LDA run on α-PbO (P4/nmm), -0.5% biaxial strain in the (001) plane finished: mean atomic volume = 19 Å³/atom [observed: unstrained PbO (P4/nmm): volume 19.64 Å³/atom (2 K, diffraction)]
GFN1-xTB (tight binding) run on C3Ge5 (P-43m, no. 215), -2% uniaxial strain along [001] finished: strain-induced change in total energy = 2.620 meV/atom, uniaxial stress (tension positive) = -2.734 GPa
PBE0 run on ordered CuGa0.5Al0.5O2 (P-3m1, no. 164) finished: theoretical energy gap = 3.4 eV [observed: CuGa0.5Al0.5O2 (alloy, R-3m): band gap 2.84 eV (optical absorption)]
vdW-DF-C09 run on FeCo7 (P4/mmm), -1.5% uniaxial strain along [100], other dimensions held finished: magnetic moment = 1.7 μ_B/atom
r2SCAN run on InTiF4 (P-43m) finished: theoretical energy gap = 0.0 eV
AM05 run on Ni2O4Si spinel, +2.4% biaxial strain in the (111) plane, other dimensions held finished: magnetic moment = 0.6 μ_B/atom
r2SCAN run on RhNiAl2 (P4/mmm) (remark: doubtful: it includes the strain energy of another functional's geometry) finished: formation energy from the elements = -0.9 eV atom⁻¹
revPBE run on NiPt3Si4 (Pm, no. 6), +2% biaxial strain in the (001) plane, other dimensions held finished: electronic DOS in a window of about ±0.2 eV centered on the Fermi energy = 0.263 states/eV per atom
PBEsol run on Al3As5Ga3Sb (P3m1, no. 156), +1% biaxial strain in the (0001) plane finished: strain-induced change in total energy = 2.167 meV/atom, mean in-plane stress σ_∥ (positive = tensile) = 1.444 GPa
PBE run on bcc Mo finished: electronic DOS in a window of about ±0.2 eV centered on the Fermi energy = 0.636 states/eV per atom, mean Fermi speed = 7.659 10⁵ m/s, G_VRH = 117.5 GPa, VRH Young's modulus = 305.8 GPa, single-crystal elastic constant C11 = 454.1 GPa, single-crystal elastic constant C12 = 158.5 GPa [observed: shear modulus 125.6 GPa (bcc, polycrystal, 298 K), Young's modulus 343 GPa (single crystal or bulk), C11 465 GPa (body-centered cubic, quoted earlier experiment), C12 176 GPa (single crystal, 293 K, ultrasonic)]
PET-OMAD-S (machine-learned potential) run on Ta3W2 (Fmmm, no. 69) finished: mean atomic volume = 17 Å³/atom
AM05 run on Ru2FeSn (Fm-3m) finished: electronic DOS in a window of about ±0.2 eV centered on the Fermi energy = 0.667 states/eV per atom, mean Fermi speed = 3.450 10⁵ m/s, spin polarization ratio near the Fermi energy = 44.96 %, G_VRH = 98.28 GPa, VRH Young's modulus = 257.7 GPa, single-crystal elastic constant C11 = 327.5 GPa
PET-OMat-S (machine-learned potential) run on AlIn2P2Sb (Imm2, no. 44), on the lattice of In2AlAs2Sb finished: min. optical phonon freq. at Γ (imag. as negative) = 57.79 cm-1
r2SCAN run on Cl3Y (P63/m, no. 176), -2.4% uniaxial strain along [0001] finished: length of lattice vector a = 7.651 angstrom, c-axis length = 3.861 angstrom, mass density = 3.313 g/cm3, ⟨d_NN⟩ = 2.738 angstrom, shortest center-to-vertex distance in the Y coordination polyhedron = 2.738 angstrom, distance from yttrium to the furthest atom in its first coordination sphere = 3.087 angstrom [observed: unstrained Cl3Y (C2/m): density 2.67 g/cm³]
PBEsol run on ordered Ga1.5Al0.5O3 (R3, no. 146), +1.6% biaxial strain in the (0001) plane, other dimensions held finished: theoretical energy gap = 3.0 eV [observed: Ga1.5Al0.5O3 (alloy, monoclinic beta, C2/m): band gap 5.15 eV (film, XPS energy loss onset)]
SevenNet-0 (machine-learned potential) run on Mo3N4Ta3 (P4mm, no. 99) finished: mean atomic volume = 12 Å³/atom
LDA run on MoSTe (R3m), -1.6% biaxial strain in the (0001) plane finished: strain-induced change in total energy = 7.717 meV/atom, mean in-plane stress σ_∥ (positive = tensile) = -3.737 GPa
LDA run on HfVN2 (P-6m2), -1.2% biaxial strain in the (0001) plane finished: theoretical energy gap = 0.0 eV
PBEsol run on CuInSSe (R3m, no. 160) finished: formation energy from the elements = -0.3 eV atom⁻¹
PBE run on FeRu (P4/mmm, no. 123) (remark: doubtful) finished: mean atomic volume = 12 Å³/atom
PBE run on Na2O6OsV (R-3, no. 148) finished: electronic DOS in a window of about ±0.2 eV centered on the Fermi energy = 0.337 states/eV per atom
SevenNet-0 (machine-learned potential) run on CLi2Se3 (C2/m, no. 12) finished: min. optical phonon freq. at Γ (imag. as negative) = -75.36 cm-1
PBE run on InO4Ta (Cmmm, no. 65), +2% biaxial strain in the (100) plane, other dimensions held finished: strain-induced change in total energy = 12.19 meV/atom, mean in-plane stress σ_∥ (positive = tensile) = 7.650 GPa
PBEsol run on Si8VW3 (Immm, no. 71) (remark: doubtful: the average over energy may be far from the value at the Fermi level itself, and can even change the other way) finished: electronic DOS in a window of about ±0.4 eV centered on the Fermi energy = 0.246 states/eV per atom
PBEsol run on Sn4S7Se (R3m) (remark: doubtful: it includes the strain energy of another functional's geometry) finished: formation energy from the elements = -0.4 eV atom⁻¹
PBEsol run on CoFe (R-3m, no. 166), +1.5% uniaxial strain along [0001], other dimensions held finished: ⟨d_NN⟩ = 2.489 angstrom, shortest center-to-vertex distance in the Co coordination polyhedron = 2.489 angstrom, distance from cobalt to the furthest atom in its first coordination sphere = 2.498 angstrom
vdW-DF-C09 run on HfS2 (P63/mmc) finished: theoretical energy gap = 0.0 eV [observed: HfS2 (1T octahedral layered, P-3m1): band gap 1.96 eV]
PBE run on HLiO7P2Zn (P-1, no. 2) finished: formation energy from the elements = -2.0 eV atom⁻¹
PBE run on RuIrSi4 (P4/mmm), +2% biaxial strain in the (110) plane finished: out-of-plane strain ε_⊥ for the (110) orientation = -3.187 %
PBE run on Cl3Sb, sheet finished: effective mass of electrons = 0.73 m_0
LDA run on ordered WSe0.5Te1.5 (P-3m1, no. 164) finished: theoretical energy gap = 0.5 eV
LDA run on GeO8Si2Ti (P3m1, no. 156), at 10 GPa finished: effective mass of electrons = 4.23 m_0